First-principles data

| Compound | Symmetry | Method | Result | observed |
|---|---|---|---|---|
| ClRhSe | P6_3mc | r²SCAN+rVV10 | computed excess of a free layer's least direct gap over its band gap 0.20 eV; depth of a free layer's highest filled level below the vacuum's 6.34 eV; step in the vacuum level across a free layer 0.68 eV; computed excess of a free layer's band gap over the crystal's 0.51 eV; net moment of a free layer 0 μB per nm² | - |
| BiPd4Sb12 | P2_1 | r2SCAN | formation energy -0.20 eV/atom | - |
| Cs2Pt | P63/mmc | HSEsol | computed least direct gap 2.57 eV; computed band gap with spin-orbit coupling 2.18 eV; density 7.09 g/cm³; energy above competing phases 137 meV/atom | - |
| Cr5Cu2Li3Se10 | R3m | r²SCAN+rVV10 | volume 18.4 Å³/atom | - |
| AsCs2NiSb | P2_1/m | HSE06 | computed least direct gap 1.70 eV | - |
| UTaO5 | Pma2 | r²SCAN+rVV10 | volume 14.0 Å³/atom | - |
| RbNi2P2 | C2/c | r²SCAN+rVV10 | density 4.52 g/cm³; energy above competing phases -37 meV/atom; cohesive energy 4.12 eV/atom; states at Fermi level 0.37 per eV per atom | - |
| Ag3O8P2Pb | C2/m | r2SCAN | magnetic moment 0.00 μB/atom | - |
| CuFOTl | Ima2 | r2SCAN | formation energy -1.13 eV/atom | - |
| CuLiO2 | C2/m | HSEsol | computed band gap 2.39 eV | - |
| ordered K0.5Na0.5BO2 | P2_1/m | HSE06 | computed band gap 5.70 eV | - |
| ScPO4 | I41/a | r2SCAN | volume 9.6 Å³/atom | ScPO4 (I41/amd): volume 10.50 Å³/atom (diffraction) |